According to r2SCAN0, Ba4SnGe3O12 (P1) has a calculated band-gap energy of 5.74 eV.
According to PET-OMAD-S (machine-learned potential), Bi2S2Te (I4/mmm) has a volume per atom of 26.7 Å^3/atom.
According to MACE-MPA-0 (machine-learned potential), Sc4Pd4SnPb (P4/mbm) has a volume per atom of 19.7 Å^3/atom.
According to PBEsol, pyrite PtN2 ((001) biaxial strain, ε = -1.6%) has a volume per atom of 8.9 Å^3/atom.
At the r2SCAN level, Na8Mo2N4SO3 (P1) (at 7.5 GPa) shows a longest O–neighbour distance in the first coordination sphere of 1.883 angstrom and a dilatation ΔV/V of -12.45 %.
At the r2SCAN+rVV10 level, Zr2PdSi2 (Immm) (at p = 6 GPa) shows a calculated band-gap energy of 0.00 eV.
At the HSE06 level, TaCo2Al5 (I4/mmm) shows an average DOS within approximately ±0.2 eV of the Fermi level of 0.103 states/eV per atom, a modulus of rigidity (Hill average) of 121.2 GPa, an E_Hill of 291.0 GPa, an elastic stiffness coefficient c11 of 323.8 GPa, an elastic stiffness coefficient c12 of 89.31 GPa and an elastic stiffness coefficient c13 of 87.96 GPa.
According to r2SCAN, SrBi2TiO6 (R3) (at p = 3 GPa) has a hole effective mass (harmonic mean over directions) of 2.649 mₑ.
According to PBEsol, wolframite-type NiMoO4 (at p = 10 GPa) has a maximum atom-resolved spin moment of 1.407 μB. As measured, NiMoO4 (C2/m) at ambient pressure has an ordered moment of 1.62 μB (for Ni, 1.5 K, neutron powder diffraction).
According to rev-vdW-DF2, Zr2IClBr4 (Cm) (Cm order with 33% unlike pairs) (remark: doubtful: it relaxed to a cell whose proportions differ from the given one's by over 8%) has a volume per atom of 31.4 Å^3/atom.
At the r2SCAN level, HfTaAl (P63/mmc) (cell parameters taken from HfZrAl) (remark: doubtful) shows an average DOS within approximately ±0.2 eV of the Fermi level of 0.410 states/eV per atom.
At the r2SCAN level, Mn7CuO8 (P4/mmm) (cell parameters taken from Mg7CuO8) shows an elastic stiffness coefficient c13 of 194.3 GPa, an elastic stiffness coefficient c33 of 294.8 GPa, an elastic stiffness coefficient c44 of 59.43 GPa, a maximum atom-resolved spin moment of 4.194 μB, a Voigt-Reuss-Hill Poisson ratio ν_VRH of 0.391 and a longitudinal acoustic velocity (polycrystalline average) of 6.848 km s⁻¹.
According to OFR2, Na2SiSTe2 (I4mm) (remark: doubtful) has an average DOS within approximately ±0.2 eV of the Fermi level of 0.260 states/eV per atom.
At the HSE06 level, Cu2Ga4S6IBr (P1) (at p = 6 GPa) shows a calculated band-gap energy of 2.41 eV.
According to PBEsol, ZrNiSi3 (Cmmm) (at p = 3 GPa) has a volume per atom of 14.5 Å^3/atom.
At the MACE-MPA-0 (machine-learned potential) level, Pd2Sn3 (P-3m1) shows a volume per atom of 21.9 Å^3/atom.
According to PET-OMAD-S (machine-learned potential), TiCu3 (Fm-3m) has a formation enthalpy of -0.09 eV per atom.
According to r2SCAN+D3(BJ), Cs2TlCl5 (I4mm) has a photon energy at which the absorption coefficient reaches 10 μm⁻¹ of 3.411 eV, a spectral reflectance at 589 nm of 7.879 %, a n at 589 nm of 1.780, an imaginary part of the refractive index at 589 nm of 0.000, a n at 193 nm of 1.744 and an imaginary part of the refractive index at 193 nm of 0.035.
At the LDA+U level, MgGa2S2Se2 (P1) shows a calculated band-gap energy of 2.03 eV.
At the PBEsol level, Fe2PtGa3 (P4/mmm) shows a formation enthalpy of -0.27 eV per atom.
According to GW (G0W0@PBE), H2TeAsF5 (P21) (remark: doubtful: the cells may differ in a second way, such as a distortion that only some of them made, so their differences needn't come from the stated change) has a calculated Eg^dir of 6.134 eV.
According to rSCAN, LiO (Fm-3m) (remark: doubtful: it includes the strain energy of another functional's geometry) has a total-energy difference E − E_P63/mmc of 598.9 meV atom⁻¹.
At the LDA level, In2ZrCl6 (R-3) (remark: doubtful: it includes the strain energy of another functional's geometry) shows a formation enthalpy of -1.70 eV per atom.
At the MACE-MPA-0 (machine-learned potential) level, InMnVF6 (P312) (remark: without LO-TO splitting) shows a top zone-centre optical mode of 481 cm⁻¹.